Calculated properties

Task: estimate the PET-OMAD-S (machine-learned potential) result for TiNbW2Al12 (Pmmm) (+0.5% uniaxial strain along [100]).
Answer: average volume per atom 15.2 A^3/atom

Q: What does PBEsol give for PrRhNiPbSb (P4/nmm)?
A: The average volume per atom is 20.4 A^3/atom.

Task: estimate the r2SCAN result for Cs2HI (P4/mbm) (+1% biaxial strain in the (001) plane).
Answer: average volume per atom 43.8 A^3/atom

Task: estimate the r2SCAN result for UIr3B2 (P6/mmm) (+0.5% [0001] uniaxial strain).
Answer: average volume per atom 13.6 A^3/atom
In the lab, unstrained UIr3B2 (P6/mmm) shows a volume of 13.24 Å³/atom (diffraction).

Task: estimate the vdW-DF3-opt2 result for Zr5O8 (R-3m).
Answer: average volume per atom 13.3 A^3/atom

Task: estimate the PBEsol result for Ag2Cu2AlInGa2Se4Te4 (C2) ((100)-plane biaxial strain: +2%).
Answer: average volume per atom 26.8 A^3/atom

Task: estimate the MS1 result for LaB4C4 (P-6m2) ((0001)-plane biaxial strain: -1.2%).
Answer: average volume per atom 12.7 A^3/atom

Q: What does HSE06+D3 give for FeNb2S6 (Cm) (+0.8% [010] uniaxial strain)?
A: The average volume per atom is 18.2 A^3/atom.